HfSiS (P4/nmm): calculated and measured properties

Band gap: calculated: DFT (LDA) 0.00 eV; revPBE 0.00 eV; DFT-r2SCAN 0.00 eV; DFT-HSE06 0.00 eV; PBE+D3(BJ) 0.00 eV; rev-vdW-DF2 0.00 eV; WC 0.00 eV; DFT-PBEsol 0.00 eV; DFT-PBE 0.00 eV; PW91 0.00 eV; BLYP 0.00 eV; r2SCAN+rVV10 0.00 eV; AM05 0.00 eV; optB88-vdW 0.00 eV | lab: 0 eV (PbFCl-type tetragonal, metallic, no gap)
Resistivity at 300 K: calculated: DFT-r2SCAN 16.92 μΩ cm; DFT-PBEsol 15.76 μΩ cm | lab: 33 μΩ cm (PbFCl-type tetragonal, single crystal, in the basal plane, 300 K, electrical transport)
Volume: calculated: PBE+D3(BJ) 16.17 Å³/atom; r2SCAN+rVV10 16.5 Å³/atom; optB86b-vdW 16.53 Å³/atom; PET-OMat-S (machine-learned potential) 16.72 Å³/atom; DFT-PBE 16.68 Å³/atom; MACE-MPA-0 (machine-learned potential) 16.55 Å³/atom; RPBE 17.06 Å³/atom; DFT-PBEsol 16.18 Å³/atom; optB88-vdW 16.74 Å³/atom; DFT-r2SCAN 16.63 Å³/atom; BLYP 17.71 Å³/atom; PET-MAD-S 1.6 (machine-learned potential) 16.56 Å³/atom; DFT (LDA) 15.87 Å³/atom; rVV10 17.09 Å³/atom | lab: 16.52 Å³/atom (diffraction)